- MgPd2Cd3 (P6/mmm, No. 191): r2SCAN theoretical band gap 0.0 eV
- Ag2PbTiS2Se2 (C2, No. 5): r2SCAN theoretical band gap 0.5 eV
- CsH2N (P2_1/m, No. 11): TPSSh theoretical band gap 3.2 eV
- KMg4Sb3 (R-3m), +3% biaxial strain in the (0001) plane, other dimensions held: GW (G₀W₀@r2SCAN) theoretical band gap 1.5 eV
- Ba2Cu3AgO4 (C2/m, No. 12), uniaxially strained by -2% along [010]: optPBE-vdW theoretical band gap 1.8 eV
- HfTiRuPtSb2 (Cc, No. 9): LDA theoretical band gap 0.9 eV
- Ca2LaRuO6 (P-1, No. 2), at the lattice parameters of Ba2LaRuO6: HSE06 (remark: doubtful: the cells may differ in a second way, such as a distortion that only some of them made, so their differences needn't come from the stated change) theoretical band gap 2.5 eV
- lithium niobite (LiNbO2), uniaxially strained by -3% along [11-20]: PBEsol+DMFT theoretical band gap 1.6 eV
- CdSiPBi (I2_12_12_1, No. 24), uniaxially strained by +1.2% along [010]: CAM-B3LYP theoretical band gap 2.6 eV
- YFBr2 (P63/mmc): vdW-DF3-opt1 theoretical band gap 3.6 eV
- In2Al2P3Sb (R3m, No. 160), at the lattice parameters of Ga2Al2P3Sb: mBEEF theoretical band gap 1.0 eV
- Ca5TeSe4 (Immm, No. 71): HSEsol theoretical band gap 2.5 eV
- Ga7P5As2 (R3m, No. 160): GAM theoretical band gap 1.1 eV
- BeZnTe2 (P3m1), -2.25% biaxial strain in the (0001) plane, other dimensions held: M05 theoretical band gap 3.2 eV
- YCuNiB2C (I-4m2): LDA theoretical band gap 0.0 eV
- Be2Hg4TeSe5 (Cm, No. 8): HSE06 theoretical band gap 1.0 eV
- beryllium telluride (P-3m1, No. 164): r2SCAN+D3(BJ) theoretical band gap 2.2 eV; vs experimental value: BeTe (zincblende, F-43m): band gap = 2.7 eV
- LuTaSe4 (P2/c), -3% uniaxial strain along [010], other dimensions held: HSE06 theoretical band gap 1.2 eV
- L12 MnNi3 (Pm-3m): HISS theoretical band gap 0.0 eV; vs experimental value: band gap = 0 eV (ordered fcc, metallic, no gap)
- MgLu2GeO6 (R3, No. 146), at the lattice parameters of MgIn2GeO6: B3PW91 theoretical band gap 6.3 eV
- B2AsP (P-4m2, No. 115), superlattice with a 3 + 3 repeat: TASK theoretical band gap 1.1 eV
- AgGaSTe (I2_12_12_1, No. 24): r2SCAN theoretical band gap 1.1 eV
- LaTi2PdAu (I4mm, No. 107), at the lattice parameters of LaTi2PdRh: PBEsol theoretical band gap 0.0 eV
- LiZn2ScSe4 (I-42m, No. 121), at the lattice parameters of LiZn2GaSe4: HISS theoretical band gap 3.7 eV
- Pb4SnSe2Te3 (R3m, No. 160), under biaxial strain of -1.5% in the (0001) plane: HSEsol+SOC theoretical band gap 0.0 eV
- MgScGaO4 (Imma, No. 74): PBEsol theoretical band gap 2.9 eV
- PbZn4SeTe4 (R3m, No. 160): r2SCAN theoretical band gap 0.6 eV
- CsBe4As3 (P4/mmm, No. 123): HSE06 theoretical band gap 1.2 eV
- h-BN (P63/mmc), -0.5% uniaxial strain along [11-20]: r2SCAN+rVV10 theoretical band gap 4.7 eV; vs experimental value: unstrained BN (hexagonal, P63/mmc): band gap = 6.4 eV (approximate)
- Y2Zn2Te (P-6m2): HSE06 theoretical band gap 0.0 eV
- Hg2GeSiBi4 (I-4): HSE06 theoretical band gap 0.0 eV
- NbVNi2 (Imma, No. 74): HSE06 theoretical band gap 0.0 eV